When Na2PdC2 (P-3m1) is measured, the smallest direct gap is 2.09 eV (powder, diffuse reflectance). r2SCAN predicts that Na₂PdC₂ (P3̄m1) has a calculated largest gap near E_F of 0.987 eV and a calculated ε(lowest unoccupied) − ε(highest occupied) of 0.987 eV.
PBEsol predicts that v_Co× in FeCoNi (I4mm) (27-atom cell, from the pure elements) has a ΔE_f of 1.8 eV.
HSE06 predicts that the (112̄0) facet of HgCdSeTe (R3m) (4.6 Å film) has a valence band maximum below the vacuum level of 5.9 eV.
SCAN predicts that Co_Ru in skutterudite LaRu₄P₁₂ (1 in 8) (remark: doubtful: it includes the strain energy of another functional's geometry) has a substitution energy of 0.1 eV.
r2SCAN+D3(BJ) gives a neutral Nb vacancy (next to 3 C and 3 N) in Nb3CN2 (P-6m2) (24-atom cell) an electronic DOS in a window of about ±0.4 eV centered on the Fermi energy of 0.311 states/eV per atom.
SevenNet-0 (machine-learned potential) predicts that ZnCdGeSiO₆ (R3) has an E_form of -1.8 eV per atom.
PBEsol predicts that In₆GaB₂Al₃Sb₁₂ (P1) has a mixing energy relative to In₂GaAlSb₄ and In₂BAlSb₄ in the Cm structure of -2.320 meV per atom.
PBEsol gives v_In× in CuPt-ordered InGaP₂ (R3m) (under +1.5% of biaxial strain in the (0001) plane ({111} on the underlying cubic axes), 28-atom cell) (remark: doubtful: the moment doesn't fit the electron count, so bands are partly filled on this k-mesh) a net magnetic moment of the simulation cell (spin only) of 0.790 μB and a largest on-site spin moment of 0.293 μB.
LDA predicts that the (100) facet of In₂GaP₃ (Imm2) (6.0 Å film) has a mean nearest-neighbor separation of 2.390 Å, a slab thickness between the outermost nuclei of 4.516 Å and a shortest interatomic distance d_min of 2.296 Å.
WC predicts that YGaO₃ (R3c) has a hole effective mass m_h* harmonically averaged over directions of 2.423 mₑ.
PBEsol gives the (110) facet of thortveitite-type indium digermanate (C2/m) (10.6 Å film) an electron affinity χ of 5.9 eV.
Experimentally, AlIn3P4 (alloy, P63mc) has a band gap of 2.05 eV (nanostructure, 300 K, cathodoluminescence). r2SCAN+D3(BJ)-ATM predicts that In_Al× in AlIn₃P₄ (P4̄3m) (32-atom cell) has a calculated largest gap near E_F of 1.665 eV and a calculated ε(lowest unoccupied) − ε(highest occupied) of 1.665 eV.
PBEsol predicts that AlB2-type NbB2 (P6/mmm) has an electronic DOS in a window of about ±0.2 eV centered on the Fermi energy of 0.330 states/eV per atom and an average Fermi velocity of 8.351 10⁵ m/s.
r2SCAN gives the (001) facet of Ta₂TiC₃ (Immm) (18.8 Å film) an E_vac − E_F of 4.0 eV.
PBE predicts that Sn_Al in LaYAl₂O₆ (R32) (1 in 8) has a net magnetic moment of the simulation cell (spin only) of 1 μB and a largest on-site spin moment of 0.135 μB.
Experiment gives BaTiO3 (tetragonal perovskite) a band gap of 3.2 eV (approximate value). LDA predicts that hexagonal barium metatitanate (P6₃/mmc) has a calculated largest gap near E_F of 1.713 eV and a calculated ε(lowest unoccupied) − ε(highest occupied) of 1.713 eV.
PBE gives a neutral Zn vacancy in Cd2HgZnSe4 (P3m1) (32-atom cell) a calculated largest gap near E_F of 0.303 eV and a calculated ε(lowest unoccupied) − ε(highest occupied) of 0.000 eV.
PBEsol gives Va_V× in a sheet of WVS₄ (36-atom cell, from the pure elements) a ΔE_f of 6.5 eV.
PBEsol predicts that the (100) facet of Os₄Cd₃Si₃ (C2/m) (7.0 Å film) has an E_vac − E_F of 3.9 eV.
r2SCAN predicts that ZnAlInSe₄ (I4̄) has a single-crystal elastic constant C44 of 28.96 GPa, a highest zone-center phonon frequency of the computed cell of 361.9 cm⁻¹, a mixing energy relative to ZnIn₂Se₄ and ZnAl₂Se₄ in the I4̄ structure of 2.620 meV per atom, a VRH Poisson's ratio of 0.263, a longitudinal wave velocity of the polycrystalline aggregate of 3.821 km/s and a transverse wave speed c_T in a polycrystalline solid of 2.167 km/s.
PET-OMAD-S (machine-learned potential) predicts that SnSi₅C₂ (Cm) has an isotropic shear modulus μ (Hill approximation) of 60.73 GPa, a Hill-averaged Young's modulus of 154.2 GPa, a VRH Poisson's ratio of 0.270, an empirical Vickers hardness estimate of 9.171 GPa, a longitudinal wave velocity of the polycrystalline aggregate of 7.277 km/s and a transverse wave speed c_T in a polycrystalline solid of 4.086 km/s.
PBE gives the (101) surface of TlSe (I4/mcm) (10.3 Å film) an electron affinity χ of 4.4 eV.
PBEsol gives the (001) facet of LiGe (I4₁/amd) (5.7 Å film) (remark: doubtful) an electronic DOS in a window of about ±0.2 eV centered on the Fermi energy of 0.183 states/eV per atom.
In experiments on CdSe (wurtzite, P63mc), the electron affinity is 4.95 eV (300 K). PBE predicts that the (112̄0) facet of CdSe (cadmium(II) selenide) (P6₃/mmc) (6.1 Å film) has an electron affinity χ of 4.7 eV.